ZrN (zirconium nitride) in P-62m, No. 189 by LDA (remark: without LO-TO splitting) → top optical phonon 692 cm-1
Al₃B₂P₃Sb₂ in R3m, No. 160 by rMS-RPBEl → computed band gap 0.0 eV
TaGeP in P4/nmm, No. 129 by HSE06 → density of states within about 0.2 eV of the Fermi level 0.141 states/eV per atom, shear modulus (Hill average) 122.5 GPa, Young's modulus (Hill average) 299.2 GPa, elastic constant C11 325.1 GPa, elastic constant C12 103.1 GPa, elastic constant C13 79.73 GPa
antiperovskite Sr3NSb in Pm-3m by PBEsol → shear modulus (Hill average) 41.36 GPa, Young's modulus (Hill average) 97.42 GPa, elastic constant C11 111.1 GPa, elastic constant C12 20.02 GPa, elastic constant C44 38.80 GPa, Poisson's ratio (Hill average) 0.178
SnSi2Ge2 in Cm, at 0.5 GPa by r2SCAN → volume 24 Å³/atom
Pt₅Tl in Cmmm, No. 65 by HISS → volume 16 Å³/atom
Ta4Nb4MnFe in Cmmm, +1.6% uniaxial strain along [010] by r2SCAN → volume 16 Å³/atom
stannite Cu₂HgGeS₄ in I-42m, No. 121, -1.5% uniaxial strain along [110] by HSE06 → computed smallest direct gap 1.232 eV, energy relative to the unstrained cell 1.271 meV/atom, uniaxial stress, positive in tension -1.343 GPa; vs experiment: unstrained Cu2HgGeS4 (high-temperature orthorhombic, Pmn21): band gap = 1.6 eV
Sc₂InGaN₄ in Amm2, No. 38, -1.2% uniaxial strain along [100] by PET-OMat-S (machine-learned potential) → volume 14 Å³/atom
Ru₂CuAl₆ in P-3m1, No. 164 by HSE06 → volume 16 Å³/atom
Ca₂HfZrSbP₃ in Pm, No. 6, at 1 GPa by r2SCAN → longest distance from Hf to its first shell of neighbours 2.873 Å, change in volume -1.262 %
Se2S in C2 by rVV10 (remark: doubtful: it relaxed to a cell whose proportions differ from the given one's by over 8%; without LO-TO splitting) → top optical phonon 286 cm-1
YPd₃Au₂ in Cmmm, No. 65 by r²SCAN+SOC → density of states within about 0.4 eV of the Fermi level 0.479 states/eV per atom
ZrVBi in I4/mmm, No. 139 by AM05 → net moment 0.2 μB/atom
InAl₂GaAs₂Sb₂ in Pm, No. 6, +1.5% biaxial strain in the (010) plane by PET-OMAD-S (machine-learned potential) (remark: without LO-TO splitting) → top optical phonon 330 cm-1
Y₃Sb₂Se in P-3m1, No. 164 by PBEsol (remark: without LO-TO splitting) → top optical phonon 188 cm-1
SrCdCu₄O₆ in Pmm2, No. 25 by PBEsol → volume 12 Å³/atom
Sc₄In₂CN in P-3m1, No. 164 by AM05 (remark: doubtful: it includes the strain energy of another functional's geometry) → energy of formation -0.9 eV/atom
SnTaSbO₆ in C2, No. 5 by MACE-MPA-0 (machine-learned potential) → shear modulus (Hill average) 61.67 GPa, Young's modulus (Hill average) 152.6 GPa, highest zone-centre vibration of the computed cell 819.4 cm⁻¹, energy of mixing from SnSb2O6 and SnTa2O6 in the C2/c structure -6.335 meV/atom, Poisson's ratio (Hill average) 0.237, longitudinal speed of sound in a polycrystal 5.039 km/s
TiPd₇ in Fm-3m, No. 225, -1.5% biaxial strain in the (001) plane by EAM (force field) (remark: without LO-TO splitting) → top optical phonon 276 cm-1
SnGe₅ in P3m1, No. 156 by PBEsol → energy of formation 0.0 eV/atom
WAs2 in C2/m by r2SCAN → lattice constant a 9.073 Å, lattice constant b 3.349 Å, lattice constant c 7.715 Å, density 10.86 g/cm³, mean distance to the nearest neighbour 2.543 Å, β of the conventional cell 119.4 °; vs experiment: a = 9.079, b = 3.318, c = 7.692 Å (on the paper's own axes)
Hf₄GaPC₂ in P-6m2, No. 187 by PBEsol → bulk modulus 165 GPa
WMo2Cr in P4/mmm by r2SCAN → bulk modulus 282 GPa